Calculated properties

* AlGaP2 in P-4m2, tetragonal, -0.8% biaxial strain in the (100) plane: PBEsol cell parameter along the c axis 5.406 angstrom, density ρ 3.282 g/cm^3, mean nearest-neighbor separation 2.349 angstrom, shortest bond length from Ga to its first coordination sphere 2.348 angstrom, maximum distance from Ga to its first-shell neighbors 2.356 angstrom, perpendicular strain ε_⊥ along the (100) normal 0.502 %
* Mo3WTe8 in P-6m2, hexagonal, -1% uniaxial strain along [11-20]: rVV10 cell parameter along the c axis 28.53 angstrom, density ρ 7.809 g/cm^3, mean nearest-neighbor separation 2.761 angstrom, shortest bond length from Te to its first coordination sphere 2.760 angstrom, maximum distance from Te to its first-shell neighbors 2.771 angstrom, average transverse strain 0.216 %
* MnCrY2O6 in P-6m2, hexagonal, +2.4% biaxial strain in the (10-10) plane: PBE cell parameter along the c axis 11.95 angstrom, density ρ 4.871 g/cm^3, mean nearest-neighbor separation 2.020 angstrom, shortest bond length from Y to its first coordination sphere 2.269 angstrom, maximum distance from Y to its first-shell neighbors 2.310 angstrom, perpendicular strain ε_⊥ along the (10-10) normal -2.505 %
* Co2Ba2OS2F2 in I4/mmm, tetragonal: PBEsol (remark: doubtful) cell parameter along the c axis 18.85 angstrom
* SnRuSr2O6 in I4/m, tetragonal, +4.5% uniaxial strain along [110]: PBEsol cell parameter along the c axis 8.021 angstrom, density ρ 6.285 g/cm^3, mean nearest-neighbor separation 2.112 angstrom, shortest bond length from Sn to its first coordination sphere 2.033 angstrom, maximum distance from Sn to its first-shell neighbors 2.131 angstrom, average transverse strain -1.011 %
* RuZrN2 in R-3m, rhombohedral, -1.5% uniaxial strain along [11-20]: PBEsol cell parameter along the c axis 13.32 angstrom, density ρ 8.904 g/cm^3, mean nearest-neighbor separation 2.162 angstrom, shortest bond length from Ru to its first coordination sphere 2.138 angstrom, maximum distance from Ru to its first-shell neighbors 2.151 angstrom, average transverse strain 0.449 %
* GeS in R3m, -1.5% biaxial strain in the (0001) plane: PBEsol (remark: doubtful) cell parameter along the c axis 9.554 angstrom, maximum distance from S to its first-shell neighbors 2.801 angstrom
* AuSrAs in P6_3/mmc, hexagonal, -3% biaxial strain in the (10-10) plane: PBE cell parameter along the c axis 8.348 angstrom, density ρ 8.161 g/cm^3, mean nearest-neighbor separation 2.825 angstrom, shortest bond length from Sr to its first coordination sphere 3.295 angstrom, maximum distance from Sr to its first-shell neighbors 3.408 angstrom, perpendicular strain ε_⊥ along the (10-10) normal 1.905 %
* TiSnO2Se in Pmm2, orthorhombic: PBEsol (remark: doubtful) cell parameter along the c axis 4.635 angstrom
* AlPtMo6 in P-4m2, tetragonal, +1.5% uniaxial strain along [100]: PBEsol cell parameter along the c axis 9.872 angstrom, density ρ 10.88 g/cm^3, mean nearest-neighbor separation 2.531 angstrom, shortest bond length from Pt to its first coordination sphere 2.757 angstrom, maximum distance from Pt to its first-shell neighbors 2.799 angstrom, average transverse strain -0.333 %
* Mo6NaSe8 in R-3, rhombohedral, +1% biaxial strain in the (10-10) plane: PBEsol cell parameter along the c axis 11.84 angstrom, density ρ 6.678 g/cm^3, mean nearest-neighbor separation 2.543 angstrom, shortest bond length from Se to its first coordination sphere 2.496 angstrom, maximum distance from Se to its first-shell neighbors 2.801 angstrom, perpendicular strain ε_⊥ along the (10-10) normal -1.228 %; vs expt.: unstrained Mo6NaSe8 (R-3): a = 9.572, c = 11.716 Å (300 K, diffraction)
* NbTa2N3 in P-6, hexagonal, -0.75% biaxial strain in the (10-10) plane: PBE cell parameter along the c axis 2.900 angstrom, density ρ 12.01 g/cm^3, mean nearest-neighbor separation 2.084 angstrom, shortest bond length from N to its first coordination sphere 2.039 angstrom, maximum distance from N to its first-shell neighbors 2.182 angstrom, perpendicular strain ε_⊥ along the (10-10) normal 0.544 %
* InTlMg2H6 in P4/mmm, tetragonal, +3.6% biaxial strain in the (100) plane: PBE cell parameter along the c axis 16.67 angstrom, density ρ 4.575 g/cm^3, mean nearest-neighbor separation 2.185 angstrom, shortest bond length from In to its first coordination sphere 2.837 angstrom, maximum distance from In to its first-shell neighbors 2.927 angstrom, perpendicular strain ε_⊥ along the (100) normal -2.566 %
* TlInN2 in P3m1, -1% biaxial strain in the (10-10) plane: PBEsol cell parameter along the c axis 11.55 angstrom, density ρ 8.931 g/cm^3, mean nearest-neighbor separation 2.174 angstrom, shortest bond length from N to its first coordination sphere 2.148 angstrom, maximum distance from N to its first-shell neighbors 2.246 angstrom, perpendicular strain ε_⊥ along the (10-10) normal 0.987 %
* chalcopyrite AlCuS2 in I-42d, tetragonal, +1% uniaxial strain along [100]: PBE cell parameter along the c axis 10.51 angstrom, density ρ 3.410 g/cm^3, mean nearest-neighbor separation 2.293 angstrom, shortest bond length from S to its first coordination sphere 2.282 angstrom, maximum distance from S to its first-shell neighbors 2.327 angstrom, average transverse strain -0.365 %; vs expt.: unstrained AlCuS2 (chalcopyrite, I-42d): a = 5.32, c = 10.43 Å (298 K), density = 3.47 g/cm³
* pre-perovskite PbTiO3 in I4/m, -2.25% biaxial strain in the (110) plane: PBE cell parameter along the c axis 3.709 angstrom, density ρ 6.756 g/cm^3, mean nearest-neighbor separation 1.922 angstrom, shortest bond length from Ti to its first coordination sphere 1.771 angstrom, maximum distance from Ti to its first-shell neighbors 1.933 angstrom, perpendicular strain ε_⊥ along the (110) normal 1.997 %; vs expt.: unstrained PbTiO3 (I4/m): a = 12.385, c = 3.82 Å (293 K, synchrotron powder diffraction); unstrained PbTiO3 (P4mm): density = 7.9 g/cm³ (single crystal)
* TiHfSr2O6 in P4/mmm, tetragonal, -0.5% biaxial strain in the (100) plane: PBEsol cell parameter along the c axis 3.999 angstrom, density ρ 6.507 g/cm^3, mean nearest-neighbor separation 2.131 angstrom, shortest bond length from Hf to its first coordination sphere 1.999 angstrom, maximum distance from Hf to its first-shell neighbors 2.045 angstrom, perpendicular strain ε_⊥ along the (100) normal 0.339 %
* SiC in P3m1, trigonal, +1.2% biaxial strain in the (10-10) plane: PBEsol cell parameter along the c axis 12.74 angstrom, density ρ 3.159 g/cm^3, mean nearest-neighbor separation 1.889 angstrom, shortest bond length from C to its first coordination sphere 1.888 angstrom, maximum distance from C to its first-shell neighbors 1.912 angstrom, perpendicular strain ε_⊥ along the (10-10) normal -0.404 %; vs expt.: SiC (6H, P63mc): density = 3.22 g/cm³ (ceramic, commercial pressure-densified, proprietary additives)
* RuZrSr2O6 in I4/m, tetragonal, -0.8% biaxial strain in the (100) plane: PBE cell parameter along the c axis 8.098 angstrom, density ρ 5.858 g/cm^3, mean nearest-neighbor separation 2.126 angstrom, shortest bond length from Zr to its first coordination sphere 2.065 angstrom, maximum distance from Zr to its first-shell neighbors 2.086 angstrom, perpendicular strain ε_⊥ along the (100) normal 0.700 %
* HfSSe in R3m, -1% uniaxial strain along [1-100]: PBE cell parameter along the c axis 18.34 angstrom, density ρ 6.508 g/cm^3, mean nearest-neighbor separation 2.597 angstrom, shortest bond length from Hf to its first coordination sphere 2.550 angstrom, maximum distance from Hf to its first-shell neighbors 2.696 angstrom, average transverse strain 0.222 %
* Ni5Fe2Pt3 in P4/mmm, tetragonal: PBE (remark: doubtful) cell parameter along the c axis 13.77 angstrom
* trigonal Se in P3_221, trigonal, +0.8% biaxial strain in the (10-10) plane: PBE+D3(BJ) cell parameter along the c axis 5.174 angstrom, density ρ 5.385 g/cm^3, shortest bond length from Se to its first coordination sphere 2.446 angstrom, maximum distance from Se to its first-shell neighbors 2.450 angstrom, perpendicular strain ε_⊥ along the (10-10) normal -0.977 %; vs expt.: unstrained Se (A8, P3121): a = 4.35, c = 4.96 Å; unstrained Se (grey, P3121): density = 4810 kg/m³
* GaP in P6_3/mmc, hexagonal, at 1.5 GPa: rev-vdW-DF2 (remark: doubtful) cell parameter along the c axis 6.968 angstrom
* Au2BiScO4 in P-3m1, -1.5% biaxial strain in the (0001) plane: r2SCAN (remark: doubtful) cell parameter along the c axis 12.60 angstrom
* Al4Ti8CN3 in P-3m1, trigonal, +1.5% biaxial strain in the (10-10) plane: PBE cell parameter along the c axis 27.71 angstrom, density ρ 4.120 g/cm^3, mean nearest-neighbor separation 2.283 angstrom, shortest bond length from N to its first coordination sphere 2.081 angstrom, maximum distance from N to its first-shell neighbors 2.109 angstrom, perpendicular strain ε_⊥ along the (10-10) normal -0.689 %
* FeLiS2O8 in C2/m, monoclinic: PBEsol (remark: doubtful) cell parameter along the c axis 6.699 angstrom
* CrRe2 in P-3m1, trigonal, -1.2% biaxial strain in the (10-10) plane: PBE cell parameter along the c axis 6.482 angstrom, density ρ 16.89 g/cm^3, mean nearest-neighbor separation 2.623 angstrom, shortest bond length from Cr to its first coordination sphere 2.623 angstrom, maximum distance from Cr to its first-shell neighbors 2.743 angstrom, perpendicular strain ε_⊥ along the (10-10) normal 1.118 %
* La2CoAlO6 in P4/mmm, +2% biaxial strain in the (100) plane: PBE cell parameter along the c axis 3.899 angstrom, density ρ 6.675 g/cm^3, mean nearest-neighbor separation 2.068 angstrom, shortest bond length from Al to its first coordination sphere 1.906 angstrom, maximum distance from Al to its first-shell neighbors 1.950 angstrom, perpendicular strain ε_⊥ along the (100) normal -1.245 %
* Ba2TiSi2O8 in P4bm, -2.25% biaxial strain in the (100) plane: LDA cell parameter along the c axis 4.994 angstrom, density ρ 4.724 g/cm^3, mean nearest-neighbor separation 1.773 angstrom, shortest bond length from Si to its first coordination sphere 1.584 angstrom, maximum distance from Si to its first-shell neighbors 1.651 angstrom, perpendicular strain ε_⊥ along the (100) normal 1.821 %; vs expt.: unstrained Ba2TiSi2O8 (P4bm): a = 8.518, c = 5.211 Å (diffraction); unstrained Ba2TiSi2O8 (fresnoite, P4bm): density = 4.43 g/cm³
* SnAu2Ag in Pmm2, orthorhombic, +3.6% uniaxial strain along [010]: r2SCAN (remark: doubtful) cell parameter along the c axis 5.227 angstrom
* NbTaY2O8 in P-4m2, tetragonal, -1% biaxial strain in the (100) plane: PBEsol cell parameter along the c axis 10.86 angstrom, density ρ 5.588 g/cm^3, mean nearest-neighbor separation 2.000 angstrom, shortest bond length from O to its first coordination sphere 1.945 angstrom, maximum distance from O to its first-shell neighbors 2.140 angstrom, perpendicular strain ε_⊥ along the (100) normal 0.662 %
* Rb2Cs2Cl3Br in P4mm, tetragonal, +0.8% biaxial strain in the (100) plane: PBE cell parameter along the c axis 8.395 angstrom, density ρ 3.567 g/cm^3, mean nearest-neighbor separation 3.560 angstrom, shortest bond length from Cl to its first coordination sphere 3.518 angstrom, maximum distance from Cl to its first-shell neighbors 4.365 angstrom, perpendicular strain ε_⊥ along the (100) normal -0.678 %